compound; space group; system; lab value; method; result
TiNi₂Al₃; #123; -; -; LDA; calculated band gap 0.0 eV
BeCd2Se3; P3m1; -; -; HLE17; harmonic mean of the directional hole effective masses 0.472 mₑ
8H-carborundum; -; at 2.5 GPa; SiC (8H, P63mc) at ambient pressure: band gap 2.86 eV (indirect, exciton gap); HSE; calculated band gap 2.7 eV
Si₆CSn₂Ge₃; #5; -0.8% biaxial strain in the (001) plane; -; r²SCAN; mean atomic volume 20 Å³ per atom
titanium(IV) oxide (TiO₂); #33; +2% uniaxial strain along [010]; unstrained TiO2 (P42/mnm): volume 10.39 Å³/atom (300 K, diffraction); GFN1-xTB (tight binding); mean atomic volume 21 Å³ per atom
magnesium monosulfide (MgS); #136; -; -; HSE; calculated band gap 4.5 eV
ordered Sn₀.₂₅Si₀.₇₅; #115; -; -; GGA-PBEsol; mean atomic volume 23 Å³ per atom
cubic antiperovskite Mg₃NSb; -; at 2 GPa; Mg3NSb (Pm-3m): smallest direct gap 1.3 eV (film, 295 K, optical absorption onset); HSE; calculated band gap 1.5 eV